DFT results

Calculations on ZrAg5Sb (P4/mmm) with AM05 yield a heat of formation of 0.14 eV per atom.

With DFT (PBEsol), we obtain for SrCdIn (Imm2) a cell volume per atom of 28.1 Å3/atom.

With PET-MAD-S 1.6 (machine-learned potential), we obtain for PtSn2 (Pnnm) a cell volume per atom of 23.2 Å3/atom. Experimentally, PtSn2 (Fm-3m) has a volume of 22.25 Å³/atom (diffraction).

With HSE06 hybrid DFT, we obtain for LuCuOTe (P4/nmm) (remark: without LO-TO splitting) an ω_max(Γ) of 512 cm-1.

Calculations on W2Nb (Cmmm) (same cell size and shape as W2Re) with DFT (PBEsol) (remark: without LO-TO splitting) yield an ω_max(Γ) of 288 cm-1.

With r2SCAN meta-GGA, we obtain for LaPt4Al3 (R-3m) (+0.75% biaxial strain parallel to (11-20)) a lowest q = 0 optical phonon frequency ν_opt (minus sign if imaginary) of 65.17 cm-1.

With r2SCAN+rVV10, we obtain for Sn3HgPb2S6 (P-31m) a heat of formation of -0.44 eV per atom.

With HISS, we obtain for Sc4Y3N7 (R3m) a theoretical bandgap energy of 1.45 eV.

Calculations on CsCl-type RhMg (Pm-3m) with optB88-vdW yield an avg. Fermi velocity vF of 5.663 10⁵ m/s.

Calculations on Cs5AgO2Te (P4/mmm) with DFT (PBEsol) (remark: doubtful) yield a static dielectric constant ε0 of 11.1.

Calculations on ordered YSi0.75Ge1.25 (C2) with DFT (PBEsol) yield a N(E) within ~0.4 eV of EF of 0.363 states/eV per atom, a maximum phonon frequency at Γ (simulation cell) of 342.9 cm-1 and a mixing enthalpy with respect to I41/amd YSi2 and I41/amd YGe2 of 21.36 meV/atom.

Calculations on FrNa2AsSe4 (I-42m) with r2SCAN+D3(BJ) yield a cell volume per atom of 32.1 Å3/atom.